Within AM05, NbMo(010) [#65] (4.6 Å slab) is found to have a work function of 4.2 eV.
The (0001) surface of hcp Ru [P63/mmc] (12.7 Å film) was studied in r²SCAN+SOC, where its work function equals 5.0 eV. When the (0001) surface of Ru (P63/mmc) is measured, the work function is 5.4 eV ((0001) face).
FeCoNi(100) [#107] (5.0 Å slab) was studied in DFT-PBE, where its work function equals 4.4 eV.
The (100) surface of D022 VNi3 [I4/mmm] (7.0 Å film) was studied in DFT-PBEsol, where its work function equals 4.8 eV.
The (001) surface of AgAl3 [C2/m] (5.0 Å film) was studied in vdW-DF-cx, where its work function equals 4.1 eV.
Within DFT-r2SCAN, Te(001) [#221] (16.0 Å slab) is found to have a work function of 4.7 eV. Experiment gives Te (P3121) a work function of 4.73 eV (thermal work function).
A (001)-cut slab of CaAg (ca. 14 Å thick, outermost silver exchanged for gallium) was studied in PBEsol+D3(BJ), where its work function equals 3.2 eV.
Within DFT-r2SCAN, Si4C(11-20) [#160] (7.0 Å slab) is found to have a work function of 5.0 eV.
Mg2SnSiN4(100) [#82] (7.1 Å slab) was studied in DFT-PBEsol, where its work function equals 5.4 eV.
Within DFT-PBEsol, the (001) surface plane of ferrite (Fe) (12.7 Å slab) is found to have a work function of 4.0 eV. When it is measured, the work function is 4.67 eV ((001) face).
L10 NiCu(110) [#123] (10.5 Å slab) was studied in DFT-PBEsol, where its work function equals 5.0 eV.
Within DFT-PBEsol, Ta2NbP3(010) [#38] (6.6 Å slab) (remark: doubtful: the cells may differ in a second way, such as a distortion that only some of them made, so their differences needn't come from the stated change) is found to have a work function of 4.4 eV.
WN(10-10) [#186] (5.0 Å slab) was studied in DFT-PBE, where its work function equals 5.0 eV. Experimentally, WN (phase not stated) has a work function of 5 eV.
CaMnBi2(100) [#129] (6.8 Å slab) was studied in DFT-PBE (remark: not the ground state), where its work function equals 3.7 eV.
Within optB86b-vdW, the (001) surface of rock-salt LuBi [Fm-3m] (15.3 Å film) is found to have a work function of 4.2 eV.
A (001) film of TiSi2 (about 8 Å thick, with Zr for the outermost Ti) was studied in DFT (LDA), where its work function equals 3.7 eV.
Within DFT-PBEsol, rock-salt TiC(110) [#225] (15.3 Å slab) is found to have a work function of 4.0 eV. Measurements on the (110) surface of TiC (Fm-3m) find a work function of 3.7 eV ((110) face).
The (001) surface of WMo2Si6 [C222] (6.6 Å film) was studied in SCAN, where its work function equals 4.3 eV.
Within DFT-PBE, PtNiGe2(010) [#14] (11.9 Å slab) is found to have a work function of 4.7 eV.
Within DFT-PBEsol, TaNb(010) [#65] (4.6 Å slab) is found to have a work function of 4.6 eV.
CoNiGeSi(010) [#31] (15.8 Å slab) was studied in DFT-PBEsol, where its work function equals 4.7 eV.
The (110) surface of B20 NiSi [P213] (9.5 Å film) was studied in RPBE, where its work function equals 4.6 eV. Experiment gives NiSi (Pnma) a work function of 4.84 eV.
The (11-20) surface of Y2C electride [R-3m] (5.4 Å film) was studied in DFT-PBE, where its work function equals 2.9 eV. Experimentally, Y2C (R-3m) has a work function of 2.9 eV (polycrystal, photoelectron spectroscopy).
The (010) surface of Ti2Al2CN [Imm2] (4.2 Å film) was studied in DFT-PBEsol, where its work function equals 3.8 eV.